Computed values

| Compound | Symmetry | Method | Mean atomic volume [A^3/atom] | experiment |
|---|---|---|---|---|
| hexagonal CaCu5 | P6/mmm | DFT-PBEsol | 14.5 | - |
| monoclinic Hf2TiSe6 | C2/m | PBE+D3(BJ) | 23.0 | - |
| orthorhombic Ga2InP2As | Imm2 | DFT (r2SCAN) | 22.7 | - |
| rhombohedral La3LuZr4O14 | R-3m | DFT-PBEsol | 13.7 | - |
| monoclinic ordered Ga0.75Al0.25As | Cm | DFT-PBE | 23.9 | - |
| alpha-cristobalite SiO2 | P4_12_12 | MACE-MPA-0 (machine-learned potential) | 15.5 | volume = 14.27 Å³/atom (diffraction) |
| tetragonal SnPbS2 | P4/mmm | DFT (LDA) | 23.8 | - |
| tetragonal ordered Sn0.25Si0.75 | P-4m2 | DFT-PBEsol | 23.2 | - |
| tetragonal ordered Al0.5In0.5 | P4/mmm | MACE-MPA-0 (machine-learned potential) | 22.0 | - |
| monoclinic SnPtS2Se2 | P2/m | rev-vdW-DF2 | 21.9 | - |
| tetragonal Na3AsSe4 | P-42_1c | PET-OMAD-S (machine-learned potential) | 24.3 | - |
| NaCl-type CdS | - | DFT-PBE | 20.8 | CdS (F-43m): volume = 24.81 Å³/atom (diffraction) |